When the (010) facet of orthorhombic RuRhPtAl3 in Amm2 (film 4.2 angstroms in thickness) is calculated with r2SCAN+SOC, the calculated Eg is 0.00 eV.
When a neutral Y-site vacancy (14-fold site) in trigonal Y9In3O2 in P-3m1 (simulation box of 28 atoms) is calculated with mBEEF, the average DOS within approximately ±0.4 eV of the Fermi level is 0.785 states/eV per atom.
We ran r2SCAN+D3(BJ)-ATM on a neutral Se self-interstitial in rhombohedral Y8BiTe4Se3 in R-3m (32-site supercell, all Δμ = 0 relative to the elemental phases) (remark: doubtful: it includes the strain energy of another functional's geometry) and found that its E_form is 0.54 eV.
When orthorhombic SrYAuSe3 in Cmcm is calculated with HSE06 hybrid DFT, the unit cell dimension a is 4.142 Å, the unit cell dimension b is 13.80 Å and the c lattice constant is 10.70 Å.
We ran r2SCAN+SOC on monoclinic ZrSn3S6Te2 in Cm and found that its average DOS within approximately ±0.4 eV of the Fermi level is 0.173 states/eV per atom.
When a neutral Te-site vacancy in hexagonal Nb2Se3Te in P-6m2 (36-site supercell, all Δμ = 0 relative to the elemental phases) is calculated with HSE06+D3(BJ) (remark: doubtful: it includes the strain energy of another functional's geometry), the E_form is 1.61 eV.
We ran MACE-MPA-0 (machine-learned potential) on monoclinic Co2Ni2IrAl5 in C2/m and found that its formation energy per atom is -0.69 eV atom⁻¹.
When a neutral Ni self-interstitial in cubic NiCr2S4 in Fd-3m (28-site supercell, all Δμ = 0 relative to the elemental phases) is calculated with DFT (PBEsol) (remark: doubtful), the E_form is 0.22 eV.
When a N-on-S substitution (site 1 of 3) in a sheet of TaWS3Se (1/18 substitution) is calculated with MACE-MPA-0 (machine-learned potential), the energy of substitution is 1.49 eV.
We ran HSE06 hybrid DFT on a (001) slab of BaAuGa2 (approximately 14 Å thick, indexed in the ordered unit cell, with Cd on the outermost Ga sites) and found that its average DOS within approximately ±0.2 eV of the Fermi level is 0.451 states/eV per atom.
We ran vdW-DF on La3NiCu3 in C2/m and found that its average DOS within approximately ±0.4 eV of the Fermi level is 0.798 states/eV per atom.
When a neutral Zr self-interstitial in trigonal K3ZrNb2O9 in P-3m1 (simulation box of 30 atoms) is calculated with HISS, the average DOS within approximately ±0.4 eV of the Fermi level is 0.165 states/eV per atom.
When neutral Br on the Au site in orthorhombic Fr4AuBr3 in Cmmm (simulation box of 32 atoms) is calculated with HSE06 hybrid DFT, the mean outward relaxation of the nearest neighbours around the defect is -0.014 Å and the largest displacement of a host atom is 0.016 Å.
We ran HSE06 hybrid DFT on orthorhombic Cs2CuAs in Cmcm and found that its formation energy per atom is -0.39 eV atom⁻¹.
We ran DFT (PBEsol) on a Ta-on-W substitution in orthorhombic W2ReO9 in Cmmm (1/4 substitution) and found that its average DOS within approximately ±0.4 eV of the Fermi level is 0.078 states/eV per atom.
We ran HSEsol on the (010) surface of CdZnO2 in Pna21 (3.4 Å film) and found that its calculated Eg is 3.19 eV.
When Pt4SSe7 in P3m1 is calculated with r2SCAN+SOC, the average DOS within approximately ±0.4 eV of the Fermi level is 0.183 states/eV per atom.
When Co8P8Te5Se3 in P1 is calculated with LDA+U (remark: doubtful: it includes the strain energy of another functional's geometry), the ΔE_mix vs. Pbca CoPSe and Pbca CoPTe is 19.66 meV/atom.
We ran r2SCAN meta-GGA on a neutral Cl self-interstitial in trigonal CsMnBiCl6 in P312 (simulation box of 27 atoms) and found that its calculated max. energy gap near EF is 1.567 eV and its calculated energy gap between occupied and unoccupied states is 0.479 eV.
We ran HSE06 hybrid DFT on the (11-20) surface of YAgS2 in P3m1 (4.0 Å film) and found that its surface formation energy is 0.48 J m-2.
We ran GAM on Ga substituting for Zn in MgZnSn in Cmc21 (1 in 8) (remark: doubtful: it includes the strain energy of another functional's geometry) and found that its energy of substitution is -0.15 eV.
When rhombohedral CuBiS2 in R-3m is calculated with r2SCAN meta-GGA, the volume per atom is 27.2 Å³ per atom. In the lab, CuBiS2 (Pnma) shows a volume of 21.85 Å³/atom (diffraction).
When a Zn-on-Cu substitution (11-fold site) in triclinic BaCu8P4 in P-1 (1/16 substitution) is calculated with r2SCAN+SOC (remark: doubtful: it includes the strain energy of another functional's geometry), the energy of substitution is 0.10 eV.
We ran PET-MAD-S 1.6 (machine-learned potential) on tetragonal La2Cu3ZnSn4 in P-4m2 and found that its volume per atom is 21.7 Å³ per atom.